When rhombohedral Ba3Ir2O9 (R-3c) is calculated with r2SCAN meta-GGA, the highest magnetic moment on any atom is 0.95 μ_B, the μ_0M_s is 0.00 T and the energy by which FM order is favored over the best competing order is -80 meV per magnetic atom.

When monoclinic MnTi2S6 (C2/m) is calculated with r2SCAN meta-GGA (remark: the magnetic order is undecided), the highest magnetic moment on any atom is 2.95 μ_B, the μ_0M_s is 0.00 T and the energy by which FM order is favored over the best competing order is -1 meV per magnetic atom.

When cubic Ti3SnN (Pm-3m) is calculated with r2SCAN meta-GGA, the highest magnetic moment on any atom is 0.58 μ_B, the μ_0M_s is 0.45 T, the unsigned degree of spin polarisation at EF is 30 % and the energy by which FM order is favored over the best competing order is 14 meV per magnetic atom.

We ran r2SCAN meta-GGA on Nb2FeAl3 (P63/mmc) and found that its highest magnetic moment on any atom is 2.32 μ_B, its μ_0M_s is 0.00 T, its unsigned degree of spin polarisation at EF is 0.00 % and its energy by which FM order is favored over the best competing order is -79 meV per magnetic atom.

When rhombohedral ZnCoF6 (R-3) is calculated with r2SCAN meta-GGA, the highest magnetic moment on any atom is 3.34 μ_B, the μ_0M_s is 0.00 T and the energy by which FM order is favored over the best competing order is -23 meV per magnetic atom.

When Mn5As4 (Cmc21) is calculated with r2SCAN meta-GGA, the highest magnetic moment on any atom is 4.00 μ_B, the μ_0M_s is 0.28 T, the unsigned degree of spin polarisation at EF is 6 % and the energy by which FM order is favored over the best competing order is -107 meV per magnetic atom.

When Ruddlesden-Popper Sr3Fe2O6 is calculated with HSE06 hybrid DFT, the highest magnetic moment on any atom is 3.77 μ_B, the μ_0M_s is 0.00 T and the energy by which FM order is favored over the best competing order is -185 meV per magnetic atom.

When monoclinic Ni3Mo2O8(TeO3) (C2/m) is calculated with r2SCAN+U, the highest magnetic moment on any atom is 1.70 μ_B, the μ_0M_s is 0.00 T and the energy by which FM order is favored over the best competing order is -2 meV per magnetic atom.

We ran r2SCAN meta-GGA on orthorhombic V3C2 (Immm) and found that its highest magnetic moment on any atom is 0.43 μ_B, its μ_0M_s is 0.00 T, its unsigned degree of spin polarisation at EF is 0.00 % and its energy by which FM order is favored over the best competing order is -23 meV per magnetic atom.

When ScMn6AlGe5 (P-6m2) is calculated with r2SCAN meta-GGA, the highest magnetic moment on any atom is 2.46 μ_B, the μ_0M_s is 0.82 T, the unsigned degree of spin polarisation at EF is 51 % and the energy by which FM order is favored over the best competing order is 6.2 meV per magnetic atom.

When monoclinic Cs2CuMnCl6 (C2/m) is calculated with r2SCAN meta-GGA, the highest magnetic moment on any atom is 4.37 μ_B, the μ_0M_s is 0.17 T and the energy by which FM order is favored over the best competing order is -13 meV per magnetic atom.

When Gd3Ni6Ga2 (Im-3m) is calculated with r2SCAN meta-GGA (remark: the magnetic order is undecided), the highest magnetic moment on any atom is 7.09 μ_B, the μ_0M_s is 1.49 T, the unsigned degree of spin polarisation at EF is 17 % and the energy by which FM order is favored over the best competing order is 3 meV per magnetic atom.

When orthorhombic Mn6FeCo5 (Immm) is calculated with r2SCAN meta-GGA, the highest magnetic moment on any atom is 3.18 μ_B, the μ_0M_s is 1.89 T and the unsigned degree of spin polarisation at EF is 88 %.

We ran r2SCAN+U on MnO2 (I4/m) and found that its highest magnetic moment on any atom is 2.59 μ_B, its μ_0M_s is 0.00 T and its energy by which FM order is favored over the best competing order is -21 meV per magnetic atom. As measured, MnO2 (rutile, P42/mnm) has an ordered moment of 2.34 μB (for Mn, neutron scattering).

When hexagonal Zr2MnFe3 (P6_3/mmc) is calculated with r2SCAN meta-GGA, the highest magnetic moment on any atom is 3.05 μ_B, the μ_0M_s is 0.93 T, the unsigned degree of spin polarisation at EF is 3 % and the energy by which FM order is favored over the best competing order is 57 meV per magnetic atom.

When Rb2CoPd2S4 (C2/m) is calculated with HSE06 hybrid DFT, the highest magnetic moment on any atom is 1.07 μ_B, the μ_0M_s is 0.00 T and the energy by which FM order is favored over the best competing order is -1 meV per magnetic atom.

We ran r2SCAN meta-GGA on Mn4FeGe3 (P-31m) and found that its highest magnetic moment on any atom is 3.45 μ_B, its μ_0M_s is 1.58 T, its unsigned degree of spin polarisation at EF is 15 % and its energy by which FM order is favored over the best competing order is 90 meV per magnetic atom. In the lab, Mn0.8Fe0.2Ge0.6 (alloy, P63/mcm) shows a saturation moment per atom of 1.469 μB (saturation moment per metal atom).

We ran r2SCAN meta-GGA on Mn5Ga3 (P4/mmm) and found that its highest magnetic moment on any atom is 3.87 μ_B, its μ_0M_s is 0.00 T, its unsigned degree of spin polarisation at EF is 0.00 % and its energy by which FM order is favored over the best competing order is -91 meV per magnetic atom.

We ran r2SCAN+U on K2Ni3F8 (C2/m) (remark: the magnetic order is undecided) and found that its highest magnetic moment on any atom is 1.75 μ_B, its μ_0M_s is 0.36 T and its energy by which FM order is favored over the best competing order is 0.0 meV per magnetic atom.

We ran r2SCAN meta-GGA on monoclinic Ti4TaRe (C2/m) (remark: the magnetic order is undecided) and found that its highest magnetic moment on any atom is 0.19 μ_B, its μ_0M_s is 0.00 T, its unsigned degree of spin polarisation at EF is 0.00 % and its energy by which FM order is favored over the best competing order is -1 meV per magnetic atom.

We ran r2SCAN meta-GGA on tetragonal Ti2Zn2In (P4/m) and found that its highest magnetic moment on any atom is 0.56 μ_B, its μ_0M_s is 0.00 T, its unsigned degree of spin polarisation at EF is 0.00 % and its energy by which FM order is favored over the best competing order is -10 meV per magnetic atom.

We ran r2SCAN+rVV10 on Chevrel phase CeMo6S8 (remark: the magnetic order is undecided) and found that its highest magnetic moment on any atom is 0.90 μ_B, its μ_0M_s is 0.00 T, its unsigned degree of spin polarisation at EF is 0.00 % and its energy by which FM order is favored over the best competing order is -3 meV per magnetic atom.

When hexagonal MnRu3 (P6_3/mmc) is calculated with r2SCAN meta-GGA, the highest magnetic moment on any atom is 3.27 μ_B, the μ_0M_s is 0.25 T, the unsigned degree of spin polarisation at EF is 4 % and the energy by which FM order is favored over the best competing order is 168 meV per magnetic atom.

We ran r2SCAN meta-GGA on LaMn2GeN (Cmcm) and found that its highest magnetic moment on any atom is 3.10 μ_B, its μ_0M_s is 0.00 T and its energy by which FM order is favored over the best competing order is -243 meV per magnetic atom.

When hexagonal MnOs (P-6m2) is calculated with r2SCAN meta-GGA, the highest magnetic moment on any atom is 3.30 μ_B, the μ_0M_s is 0.00 T, the unsigned degree of spin polarisation at EF is 0.00 % and the energy by which FM order is favored over the best competing order is -281 meV per magnetic atom.

When cubic Co3InC (Pm-3m) is calculated with r2SCAN meta-GGA, the highest magnetic moment on any atom is 1.04 μ_B, the μ_0M_s is 0.62 T, the unsigned degree of spin polarisation at EF is 1 % and the energy by which FM order is favored over the best competing order is 31 meV per magnetic atom.

We ran r2SCAN meta-GGA on orthorhombic CrCo6Ga5 (Cmmm) and found that its highest magnetic moment on any atom is 2.28 μ_B, its μ_0M_s is 0.00 T, its unsigned degree of spin polarisation at EF is 0.00 % and its energy by which FM order is favored over the best competing order is -9 meV per magnetic atom.

When Sr3Ni7N4 (Immm) is calculated with r2SCAN meta-GGA (remark: the magnetic order is undecided), the highest magnetic moment on any atom is 0.58 μ_B, the μ_0M_s is 0.10 T and the unsigned degree of spin polarisation at EF is 32 %.

We ran r2SCAN meta-GGA on ZrVGe (I4/mmm) and found that its highest magnetic moment on any atom is 1.26 μ_B, its μ_0M_s is 0.00 T, its unsigned degree of spin polarisation at EF is 0.00 % and its energy by which FM order is favored over the best competing order is -48 meV per magnetic atom.

We ran r2SCAN meta-GGA on 2H-NbS2 (P63/mmc) and found that its highest magnetic moment on any atom is 0.44 μ_B, its μ_0M_s is 0.00 T and its energy by which FM order is favored over the best competing order is -6.2 meV per magnetic atom.

We ran r2SCAN meta-GGA on orthorhombic PrCrB4 (Pbam) (remark: 4f moments left out) and found that its highest magnetic moment on any atom is 1.88 μ_B, its μ_0M_s is 0.00 T, its unsigned degree of spin polarisation at EF is 0.00 % and its energy by which FM order is favored over the best competing order is -270 meV per magnetic atom.

When Bi3MnO7 (Pm) is calculated with r2SCAN+U (remark: the magnetic order is undecided), the highest magnetic moment on any atom is 2.68 μ_B, the μ_0M_s is 0.23 T and the energy by which FM order is favored over the best competing order is -1 meV per magnetic atom.